Calculated properties

* Co2CrNb [#225]: r²SCAN highest magnetic moment on any atom 2.62 μ_B, μ_0M_s 1.11 T, unsigned degree of spin polarisation at EF 90 %, energy change from FM to the most stable non-FM ordering 64 meV per magnetic atom
* pyrite iridium(IV) selenide: r2SCAN+rVV10 density ρ 10.60 g/cm³, cohesive energy (E_coh) 4.63 eV per atom, DOS(EF) 0.928 per eV per atom
* TiTbLa2O6 [#189]: r2SCAN+U density ρ 6.07 g/cm³, energy above the convex hull of competing phases 65 meV per atom
* VLa6N [#11]: r²SCAN calculated band gap Eg 0.00 eV
* TaInF3 [#1]: r²SCAN density ρ 6.70 g/cm³, energy above the convex hull of competing phases 38 meV per atom, cohesive energy (E_coh) 5.07 eV per atom, DOS(EF) 0.14 per eV per atom
* RuPoBr6 [#1]: r2SCAN+rVV10 mean atomic volume 32.1 Å3/atom
* potassium cyanide [#160]: r²SCAN density ρ 1.87 g/cm³, energy above the convex hull of competing phases 150 meV per atom, cohesive energy (E_coh) 4.77 eV per atom [lab value: KCN (Fm-3m): density = 1.56 g/cm³ (given as specific gravity)]
* Sc4MnRuIn2 [P4/mmm], double counting: fixed, bands: pbesol, kelvin: 600: PBEsol+DMFT at 600 K with a fixed double counting, paramagnetic DMFT bandgap Eg in the PM phase 0.0 eV, long-time local moment from DMFT 3.61 μ_B, instantaneous on-site magnetic moment m_inst (DMFT) 3.72 μ_B
* MnInO5As [#15]: r²SCAN net magnetization 0.00 μB/atom
* ZrSiSe4 [#36]: r2SCAN+rVV10 formation energy from the elements -0.92 eV per atom
* dinickel diphosphate [#9]: a learned potential, on a structure that the potential relaxed and DFT didn't volume of the MLFF-optimized structure without DFT optimization 10.51 Å3/atom, ΔEf with both energy and relaxation from an ML potential instead of DFT -2.122 eV per atom, MLIP energy above competing phases (MLIP-relaxed structure, no DFT relaxation) 25 meV per atom [lab value: Ni2P2O7 (P21/c): volume = 10.42 Å³/atom (diffraction)]
* Ga2PbBaO5 [#3], no spin: r2SCAN+U calculated smallest direct band-gap energy Eg,dir 2.35 eV
* Ti3Ca4Sr4Ge5O24 [#1]: r²SCAN formation energy from the elements -2.84 eV per atom
* divanadium pentoxide [#85]: r²SCAN net magnetization 0.00 μB/atom
* CrAuCuO5 [#33]: r2SCAN+U density ρ 5.55 g/cm³, energy above the convex hull of competing phases 45 meV per atom
* titanium disulphide [#62]: r²SCAN density ρ 2.98 g/cm³, cohesive energy (E_coh) 4.96 eV per atom [lab value: TiS2 (CdI2 type, P-3m1): cohesive energy = 326.2 kcal/mol; TiS2 (hexagonal, P-3m1): density = 3.22 g/cm³]
* Hg2CuPtPd2(111) surface [#99]: r²SCAN surface energy per unit area 1.19 J/m²
* MoSr2O5 [#14]: r2SCAN+rVV10 formation energy from the elements -2.89 eV per atom
* TeS7 [#19]: r2SCAN+rVV10 mean atomic volume 27.9 Å3/atom
* Ta3SiBi2 [#12]: r2SCAN+rVV10 formation energy from the elements -0.10 eV per atom
* AlCuSi2N4(110) surface [#82]: r²SCAN E_vac − E_VBM 5.10 eV
* Zr2HfC [#8]: r²SCAN density ρ 8.42 g/cm³, energy above the convex hull of competing phases 13 meV per atom, cohesive energy (E_coh) 6.90 eV per atom, DOS(EF) 0.47 per eV per atom
* ScYTe3 [#13]: r2SCAN+rVV10 density ρ 5.34 g/cm³, energy above the convex hull of competing phases 8 meV per atom, cohesive energy (E_coh) 4.77 eV per atom
* Ca2BaO3 [#139]: r²SCAN mean atomic volume 16.7 Å3/atom